How well do first-principles methods describe BaCu2O2 (I41/amd)?

Volume. Calculations give 16.47 Å³/atom with r2SCAN, 16.22 Å³/atom with AM05, 16.44 Å³/atom with r2SCAN+U, 16.04 Å³/atom with PBEsol, 16.19 Å³/atom with r2SCAN+D3(BJ), 16.45 Å³/atom with LC-ωPBE, 16.64 Å³/atom with HSE06, 16.98 Å³/atom with PBE, 16.14 Å³/atom with PET-OMAD-S (machine-learned potential), 15.96 Å³/atom with WC, 16.62 Å³/atom with PBE0, 16.46 Å³/atom with PET-MAD-S 1.6 (machine-learned potential), 16.18 Å³/atom with PET-MAD-S 1.6+D3(BJ) (machine-learned potential) and 15.52 Å³/atom with LDA. Measurements give 16.48 Å³/atom (diffraction).

Lattice constant a. Calculations give 5.726 Å with r2SCAN, 5.671 Å with PBEsol, 5.806 Å with PBE and 5.754 Å with HSE06. Experiment gives 5.722 Å (diffraction).

Lattice constant c. Calculations give 10.08 Å with PBE, 10.05 Å with HSE06, 10.05 Å with r2SCAN and 9.973 Å with PBEsol. In the lab it is 10.064 Å (diffraction).